Relaxed structures from a DFT study of interstitial Pd in AlN (P63mc)

They can include metastable forms and reference structures, such as a clean host or a free molecule. Learned potentials proposed many of the starting structures, and made any amorphous part.

A periodic cell (Al32N32Pd), relaxed in r2SCAN with forces of up to 0.51 eV/Å left:
65
Lattice="7.7677 2.6908 -4.9791 -1.5535 8.0724 -4.9791 7.7677 2.6908 4.9791" pbc="T T T"
N 4.717 9.737 -8.04
N 7.762 9.876 -8.03
Al 6.272 8.87 -7.467
Al 3.102 8.991 -7.443
N 4.632 6.365 -5.629
N 3.108 9.005 -5.556
N 6.219 9.002 -5.572
N 9.317 8.996 -5.565
N 7.758 6.3 -5.547
N 10.866 11.708 -5.527
Al 7.789 4.488 -5.004
Al 3.086 7.211 -4.954
Al 6.193 7.203 -4.966
Al 9.306 7.211 -4.976
Al 7.773 9.88 -4.953
Al 12.424 12.599 -4.957
Al 0.003 7.203 -4.95
Al 4.656 9.822 -4.88
Al 10.838 9.914 -4.946
N 4.041 4.844 -3.27
Pd 6.032 4.932 -3.27
N 1.421 4.502 -3.054
N 10.912 4.549 -3.088
N 9.303 7.237 -3.085
N 12.408 7.214 -3.092
N 3 7.349 -3.061
N 6.178 7.322 -3.063
N 13.967 9.828 -3.094
N 7.771 9.91 -3.061
N 10.833 9.906 -3.069
N 8.006 4.465 -3.04
N 4.662 9.903 -3.022
Al -0.049 3.58 -2.459
Al 2.994 3.635 -2.471
Al 1.552 6.29 -2.483
Al 10.843 6.321 -2.525
Al 9.309 9.008 -2.465
Al 12.39 9.01 -2.52
Al 9.471 3.581 -2.445
Al 7.795 6.354 -2.44
Al 4.494 6.468 -2.431
Al 3.1 9.074 -2.437
Al 6.222 9.055 -2.44
Al 6.657 3.211 -2.208
N 10.796 6.278 -0.652
N 1.576 0.911 -0.589
N 3.098 3.618 -0.579
N 9.343 3.599 -0.553
N 4.624 6.332 -0.557
N 7.753 6.302 -0.567
N 13.947 6.297 -0.62
N 6.218 9.008 -0.554
N 9.311 8.99 -0.566
N 6.267 3.548 -0.452
Al 12.285 7.245 -0.103
Al 3.115 1.826 0.007
Al 4.664 4.512 -0.025
Al 10.875 4.533 0.029
Al 6.2 7.202 0
Al 9.302 7.204 0.042
Al 7.807 4.526 0.058
N 7.779 4.498 1.937
N 10.882 4.535 1.922
Al 6.198 3.628 2.476
Al 9.339 3.616 2.503

A periodic cell (Al32N32Pd, charge -4), relaxed in r2SCAN with forces of up to 0.21 eV/Å left:
65
Lattice="7.7677 2.6908 -4.9791 -1.5535 8.0724 -4.9791 7.7677 2.6908 4.9791" pbc="T T T"
N 4.666 9.704 -8.063
N 7.769 9.885 -8.035
Al 6.226 8.994 -7.428
Al 3.087 9.05 -7.398
N 4.627 6.421 -5.698
N 7.735 6.401 -5.693
N 3.064 8.95 -5.484
N 6.206 8.953 -5.511
N 9.309 8.995 -5.546
N 10.88 11.697 -5.501
Al 7.803 4.569 -5.201
Al 12.434 12.629 -4.957
Al 3.099 7.14 -4.895
Al 6.198 7.117 -4.947
Al 0.007 7.21 -4.935
Al 9.238 7.19 -4.932
Al 7.759 9.877 -4.945
Al 10.841 9.911 -4.945
Al 4.634 9.679 -4.743
N 4.089 4.908 -3.479
N 8.317 4.886 -3.465
Pd 6.2 4.758 -3.374
N 1.535 4.514 -3.05
N 12.33 7.27 -3.067
N 7.761 9.922 -3.055
N 13.979 9.895 -3.122
N 10.818 9.954 -3.068
N 10.875 4.494 -3.014
N 3.038 7.297 -3.005
N 6.205 7.335 -3.037
N 9.301 7.346 -3.049
N 4.643 9.767 -2.914
Al 10.798 6.305 -2.552
Al 12.393 9.063 -2.561
Al 1.55 6.29 -2.466
Al 4.603 6.375 -2.476
Al 7.801 6.367 -2.479
Al 3.318 3.636 -2.399
Al 9.09 3.616 -2.394
Al 3.047 9.023 -2.384
Al 6.237 9.047 -2.397
Al 9.318 9.063 -2.438
Al 6.218 3.179 -1.842
N 13.972 6.269 -0.795
N 1.585 0.864 -0.673
N 10.824 6.27 -0.684
N 4.629 6.306 -0.564
N 7.777 6.295 -0.572
N 2.982 3.585 -0.475
N 9.413 3.588 -0.48
N 6.24 9.002 -0.536
N 9.314 8.982 -0.546
Al 12.372 7.267 -0.238
Al 4.613 4.431 -0.054
Al 7.78 4.434 -0.058
Al 10.906 4.544 0.029
Al 6.212 7.194 -0.007
Al 3.032 1.796 0.096
N 6.197 3.443 0.119
Al 9.366 7.183 0.062
N 7.821 4.557 1.913
N 10.892 4.552 1.906
Al 6.189 3.598 2.213
Al 9.351 3.656 2.443
Al 7.767 6.338 2.429

A periodic cell (Al32N32Pd, charge -3, atomic moments summing to 0.5 μB), relaxed in r2SCAN with forces of up to 0.26 eV/Å left:
65
Lattice="7.7677 2.6908 -4.9791 -1.5535 8.0724 -4.9791 7.7677 2.6908 4.9791" pbc="T T T"
N 7.829 9.851 -8.09
N 4.606 9.73 -8.044
Al 3.058 8.996 -7.419
Al 6.249 9.025 -7.426
N 7.753 6.391 -5.71
N 4.586 6.381 -5.638
N 9.306 8.989 -5.563
N 6.188 8.923 -5.496
N 3.042 8.979 -5.522
N 10.874 11.687 -5.518
Al 7.78 4.574 -5.156
Al 0.002 7.216 -4.968
Al 7.739 9.877 -4.966
Al 6.194 7.09 -4.932
Al 3.068 7.195 -4.935
Al 9.261 7.178 -4.943
Al 10.831 9.906 -4.949
Al 12.416 12.615 -4.945
Al 4.611 9.723 -4.805
N 8.369 4.909 -3.448
Pd 6.259 4.811 -3.258
N 4.205 4.737 -3.233
N 1.488 4.515 -3.092
N 9.344 7.337 -3.056
N 12.358 7.253 -3.054
N 7.753 9.912 -3.069
N 10.819 9.931 -3.075
N 13.944 9.916 -3.107
N 10.9 4.502 -3.021
N 3.069 7.27 -3.04
N 6.204 7.325 -3.02
N 4.641 9.82 -2.971
Al 3.024 3.633 -2.459
Al 1.564 6.293 -2.481
Al 10.823 6.299 -2.499
Al 7.832 6.39 -2.456
Al 9.31 9.057 -2.462
Al 12.384 9.051 -2.515
Al 9.139 3.577 -2.403
Al 4.604 6.372 -2.443
Al 3.068 9.013 -2.41
Al 6.219 9.049 -2.419
Al 6.647 3.119 -1.955
N 1.559 0.885 -0.684
N 13.957 6.254 -0.74
N 3.052 3.603 -0.558
N 7.775 6.325 -0.556
N 10.85 6.303 -0.623
N 9.308 8.996 -0.578
N 9.412 3.612 -0.461
N 4.625 6.311 -0.547
N 6.217 9.014 -0.543
N 6.107 3.456 -0.173
Al 7.757 4.467 -0.066
Al 12.406 7.261 -0.082
Al 4.599 4.499 0.033
Al 10.909 4.548 0.036
Al 6.2 7.213 0
Al 9.336 7.208 0.02
Al 3.02 1.811 0.083
N 7.758 4.532 1.873
N 10.874 4.55 1.929
Al 6.172 3.602 2.349
Al 9.313 3.636 2.428
Al 7.715 6.33 2.413

A periodic cell (Al32N32Pd, charge -1, atomic moments summing to 0.4 μB), relaxed in r2SCAN with forces of up to 0.30 eV/Å left:
65
Lattice="7.7677 2.6908 -4.9791 -1.5535 8.0724 -4.9791 7.7677 2.6908 4.9791" pbc="T T T"
N 4.65 9.693 -8.072
N 7.813 9.849 -8.081
Al 6.269 8.946 -7.46
Al 3.075 8.983 -7.441
N 7.746 6.342 -5.6
N 4.631 6.352 -5.612
N 9.308 9.005 -5.573
N 3.089 8.996 -5.545
N 6.199 8.982 -5.54
N 10.86 11.702 -5.535
Al 7.812 4.534 -5.053
Al 0.007 7.202 -4.972
Al 3.086 7.205 -4.952
Al 6.191 7.192 -4.963
Al 9.289 7.218 -4.968
Al 7.753 9.891 -4.965
Al 12.416 12.6 -4.96
Al 10.836 9.915 -4.949
Al 4.633 9.809 -4.849
N 8.171 4.728 -3.225
N 4.133 4.776 -3.225
Pd 6.136 4.838 -3.213
N 1.452 4.501 -3.068
N 10.89 4.515 -3.059
N 12.387 7.224 -3.07
N 3.042 7.311 -3.062
N 6.184 7.312 -3.063
N 9.329 7.293 -3.082
N 7.76 9.91 -3.07
N 10.83 9.907 -3.07
N 13.96 9.866 -3.09
N 4.646 9.891 -2.999
Al 3.004 3.622 -2.46
Al 1.568 6.29 -2.493
Al 10.829 6.305 -2.518
Al 7.819 6.401 -2.458
Al 9.311 9.031 -2.469
Al 12.391 9.023 -2.509
Al 9.331 3.564 -2.436
Al 4.542 6.421 -2.437
Al 3.078 9.045 -2.435
Al 6.214 9.049 -2.445
Al 6.697 3.087 -2.106
N 1.575 0.9 -0.629
N 3.071 3.609 -0.563
N 4.623 6.327 -0.551
N 7.751 6.307 -0.57
N 10.809 6.287 -0.64
N 13.955 6.302 -0.63
N 6.215 9.008 -0.565
N 9.318 8.988 -0.579
N 9.353 3.619 -0.517
N 6.195 3.542 -0.376
Al 12.316 7.235 -0.073
Al 3.086 1.814 0.037
Al 4.629 4.511 0.003
Al 7.78 4.512 0.04
Al 10.881 4.537 0.028
Al 6.195 7.21 0.006
Al 9.306 7.202 0.03
N 7.762 4.514 1.93
N 10.87 4.533 1.922
Al 6.182 3.629 2.465
Al 9.324 3.62 2.476
Al 7.717 6.302 2.489

A periodic cell (Al78N78Pd, charge -1, atomic moments summing to 0.4 μB), relaxed in r2SCAN:
157
Lattice="10.8748 2.6908 4.9791 6.2141 5.3816 -9.9581 -1.5535 8.0724 9.9581" pbc="T T T"
Al 7.771 6.292 -7.491
N 4.654 6.325 -5.629
N 7.771 6.323 -5.617
N 10.856 6.265 -5.536
Al 4.569 4.513 -5.063
Al 6.21 7.192 -4.995
Al 9.312 7.188 -4.961
Al 12.414 7.178 -4.98
N 8.187 4.702 -3.221
N 4.152 4.752 -3.245
Pd 6.153 4.828 -3.214
N 12.422 7.178 -3.089
N 15.533 7.175 -3.085
N 6.196 7.29 -3.092
N 9.369 7.266 -3.07
N 7.772 9.893 -3.073
N 10.895 9.891 -3.072
N 13.983 9.857 -3.095
Al 3.015 3.599 -2.486
Al 10.871 6.266 -2.493
Al 13.967 6.269 -2.521
Al 4.54 6.404 -2.459
Al 7.839 6.385 -2.463
Al 6.208 9.03 -2.485
Al 9.341 9.022 -2.48
Al 12.434 8.966 -2.489
Al 15.541 8.979 -2.52
N 1.562 0.898 -0.587
N 3.101 3.585 -0.588
N 4.642 6.298 -0.569
N 7.772 6.286 -0.568
N 10.866 6.28 -0.591
N 13.932 6.25 -0.646
N 6.212 8.981 -0.588
N 9.325 8.982 -0.581
N 12.433 8.97 -0.586
N 4.662 11.667 -0.583
N 7.765 11.659 -0.585
N 10.879 11.659 -0.583
N 13.989 11.664 -0.589
N 6.223 3.505 -0.381
Al 3.115 1.797 0.004
Al 4.658 4.483 -0.008
Al 7.798 4.486 0.042
Al 10.904 4.494 0.016
Al 3.094 7.19 0.019
Al 6.209 7.18 -0.001
Al 9.326 7.183 0.01
Al 12.419 7.174 0.009
Al 4.661 9.872 0.005
Al 7.767 9.865 0.002
Al 10.881 9.867 0.008
Al 13.985 9.872 0.011
Al 9.321 12.544 0.006
Al 12.436 12.534 0.024
Al 6.216 12.561 0.001
N 0.008 1.798 1.877
N 3.119 1.798 1.898
N 1.561 4.486 1.898
N 4.652 4.496 1.907
N 7.772 4.495 1.934
N 10.875 4.488 1.919
N 3.11 7.181 1.911
N 6.205 7.179 1.899
N 9.293 7.178 1.903
N 12.324 7.176 1.903
N 4.667 9.862 1.892
N 7.766 9.858 1.891
N 10.862 9.877 1.901
N 13.902 9.983 1.902
N 6.221 12.561 1.892
N 9.32 12.556 1.898
N 12.403 12.581 1.921
N 15.521 12.6 1.907
Al 3.11 3.59 2.494
Al 6.205 3.593 2.485
Al 9.323 3.592 2.499
Al 1.569 6.275 2.499
Al 4.659 6.284 2.495
Al 7.752 6.289 2.499
Al 10.829 6.279 2.504
Al 3.117 8.974 2.497
Al 6.214 8.97 2.492
Al 9.321 8.968 2.485
Al 12.416 8.972 2.481
Al 7.775 11.649 2.469
Al 4.661 11.658 2.472
Al 10.865 11.661 2.505
Al 13.959 11.723 2.506
Al 9.298 14.331 2.533
Al 12.428 14.352 2.531
N 4.655 11.646 4.345
N 7.801 11.63 4.343
N 0.006 3.61 4.379
N 3.114 3.6 4.391
N 6.207 3.592 4.389
N 9.321 3.59 4.395
N 1.559 6.281 4.396
N 4.666 6.286 4.396
N 7.767 6.282 4.393
N 10.868 6.277 4.398
N 3.11 8.966 4.389
N 6.226 8.967 4.385
N 9.341 8.956 4.375
N 12.434 8.971 4.387
N 10.875 11.656 4.399
N 13.982 11.675 4.4
N 12.428 14.352 4.418
Al 6.275 12.582 4.902
Al 1.559 4.49 4.985
Al 4.664 4.495 4.988
Al 7.762 4.487 4.972
Al 10.878 4.486 4.97
Al 3.111 7.178 4.989
Al 6.22 7.18 4.99
Al 9.321 7.173 4.986
Al 12.426 7.178 4.978
Al 1.565 9.868 4.979
Al 4.666 9.868 4.984
Al 7.79 9.854 4.964
Al 10.88 9.861 4.981
Al 9.314 12.539 5.017
Al 12.423 12.554 4.989
Al 13.982 15.253 4.984
N 7.852 9.808 6.844
N 6.252 7.142 6.886
N -0.001 7.187 6.889
N 3.097 7.153 6.888
N 9.34 7.158 6.882
N 4.669 9.643 6.853
N 1.554 9.87 6.884
N 10.905 9.857 6.883
N 9.377 12.53 6.907
N 12.446 12.546 6.874
Al 1.55 6.286 7.475
Al 4.677 6.293 7.473
Al 7.791 6.255 7.473
Al 10.889 6.273 7.465
Al 3.089 8.937 7.481
Al 6.3 8.921 7.488
Al 9.367 8.947 7.471
Al 0.001 8.979 7.474
Al 7.798 11.6 7.515
Al 10.905 11.65 7.485
Al 5.151 11.12 7.839
N 6.221 8.937 9.417
N 3.108 8.955 9.388
N 9.326 8.972 9.374
N 7.811 11.66 9.434
N 10.893 11.651 9.385
Al 9.325 7.18 9.963
Al 7.771 9.863 9.984
Al 10.88 9.865 9.968
Al 4.655 9.776 10.091
N 4.646 9.839 11.95
N 7.757 9.871 11.884
Al 9.319 8.995 12.459
